compound; symmetry; system; expt.; functional; remark; result
Ga2AlBAs4; P3m1, No. 156; uniaxially strained by -4.5% along [1-100], zero transverse strain; -; PET-OMAD-S (machine-learned potential); -; "energy relative to the unstrained cell 17.52 meV/atom; uniaxial stress, positive in tension -6.286 GPa"
Ru2CoNi2Si10; R3m; at 12 GPa; -; r²SCAN; -; volume 13 Å³ per atom
CoZr3Ni2Si3; P3m1, No. 156; -; -; GGA-PBEsol; -; density of states within about 0.2 eV of the Fermi level 0.564 states/eV per atom
BaSrTi2O6 (BST50); P4mm, No. 99; ε_[110] = +1.6%, uniaxial; -; GGA-PBEsol; doubtful; hole mass (harmonic mean over directions) 1.148 m_e
KF; -; sheet; -; CHGNet 0.3.0 (machine-learned potential); -; mean in-plane Young's modulus of the sheet 24.91 N/m
thallium indium disulfide-III; P6_3/mmc, No. 194; (11-20)-plane biaxial strain: +2%; -; GGA-PBEsol; without LO-TO splitting; highest zone-center phonon frequency 277 cm⁻¹
ordered Hf0.75Zr0.25O2; I-42m, No. 121; -; -; PET-MAD-S 1.6 (machine-learned potential); -; volume 11 Å³ per atom
ordered Hf0.4Ti0.6N; C2/m, No. 12; (001)-plane biaxial strain: -1%; -; r²SCAN; -; "density of states within about 0.2 eV of the Fermi level 0.395 states/eV per atom; energy relative to the unstrained cell 3.955 meV/atom; mean in-plane stress, positive in tension -5.852 GPa"
Mg2PdZn; P4/mmm, No. 123; ε_[110] = -2%, uniaxial; -; GGA-PBE; without LO-TO splitting; highest zone-center phonon frequency 287 cm⁻¹
B1 scandium nitride; -; under +2.25% shear between [110] and [001]; -; PET-OMat-S (machine-learned potential); -; lowest optical phonon at the zone centre (negative if imaginary) 273.2 cm⁻¹
SnPbSi2Ge4; I-4, No. 82; (001)-plane biaxial strain: -1%; -; HSE06; -; theoretical smallest direct gap 0.693 eV
rock-salt gallium telluride; -; -; GaTe (C2/m): bulk modulus = 36.1 GPa (high-pressure diffraction); rev-vdW-DF2; -; bulk modulus 49 GPa